First-principles data

PBE+D3 predicts that NiSO4·H2O (C2/c) (remark: D3 may have made this false) has a unit cell dimension a of 6.740 Å, a unit cell dimension b of 7.727 Å, a lattice parameter c of 7.432 Å and a crystallographic angle β of 117.05 degrees. In experiments on it, a = 6.829, b = 7.605, c = 7.463 Å (monoclinic kieserite type (alpha), single crystal, 293 K, C2/c setting, single-crystal XRD, on the paper's own axes).

DFT (r2SCAN) predicts that LaNi12B6 (Cmc21) has a unit cell dimension a of 9.538 Å, a unit cell dimension b of 7.349 Å and a lattice parameter c of 11.002 Å. In experiments on LaNi12B6 (Cmc21), a = 9.598, b = 7.414, c = 11.075 Å (diffraction, on the paper's own axes).

r²SCAN+D4 predicts that LiZnN (F-43m) has a unit cell dimension a of 4.846 Å. As measured, it has a = 4.877 Å (fluorite type).

DFT (PBE) gives GdPt2 (Fd-3m) a unit cell dimension a of 7.726 Å. In experiments on it, a = 7.577 Å (C15 Cu2Mg type).

vdW-DF3-opt2 predicts that Cs2CuCl4 (Pnma) has a unit cell dimension a of 9.665 Å, a unit cell dimension b of 7.472 Å and a lattice parameter c of 12.165 Å. Experiment gives it a = 9.769, b = 7.607, c = 12.381 Å (diffraction, on the paper's own axes).

DFT (PBEsol) gives L12 YPd₃ a unit cell dimension a of 4.058 Å. Experimentally, YPd3 (Pm-3m) has a = 4.069 Å.

B3LYP predicts that Pd₂In₃ (P-3m1) has a unit cell dimension a of 4.678 Å and a lattice parameter c of 5.644 Å. In experiments on it, a = 4.537, c = 5.508 Å.

DFT (PBE) gives trirutile-type MgTa₂O₆ a unit cell dimension a of 4.774 Å and a lattice parameter c of 9.250 Å. Experimentally, MgTa2O6 (P42/mnm) has a = 4.719, c = 9.2 Å (trirutile).

HSE06+D3 predicts that RbBO2 (R-3c) has a unit cell dimension a of 13.115 Å and a lattice parameter c of 7.539 Å. When RbBO2 (R-3c) is measured, a = 13.21, c = 7.78 Å.

B3LYP gives tetragonal SrC₂ (I4/mmm) a unit cell dimension a of 4.164 Å and a lattice parameter c of 6.818 Å. In experiments on it, a = 4.11 Å.

B3LYP gives Heusler Co₂TiAl a unit cell dimension a of 5.903 Å. When Co2TiAl (Fm-3m) is measured, a = 5.85 Å (L2_1).

DFT (PBE) predicts that rock-salt NaH has a unit cell dimension a of 4.834 Å. In experiments on NaH (Fm-3m), a = 4.89 Å (rock salt).

PBE0 predicts that SrZrO3 (Pnma) has a unit cell dimension a of 5.827 Å, a unit cell dimension b of 8.193 Å and a lattice parameter c of 5.779 Å. Measurements on SrZrO3 (Pnma) find a = 4.101 Å (perovskite, on the paper's own axes).

PBE0 predicts that alpha-Ti (P63/mmc) has a unit cell dimension a of 2.925 Å and a lattice parameter c of 4.633 Å. As measured, Ti (P63/mmc) has a = 2.95, c = 4.68 Å (hcp, 298 K).

LAK gives Ag₂Nb(S₂)(P₂S₆) (Pnma) a unit cell dimension a of 12.543 Å, a unit cell dimension b of 27.046 Å and a lattice parameter c of 6.920 Å. Experimentally, it has a = 12.219, b = 26.372, c = 6.752 Å (diffraction, on the paper's own axes).

HSE06+D3 predicts that zircon-type EuVO₄ has a unit cell dimension a of 7.180 Å and a lattice parameter c of 6.311 Å. Measurements on EuVO4 (I41/amd) find a = 7.21, c = 6.36 Å (powder XRD).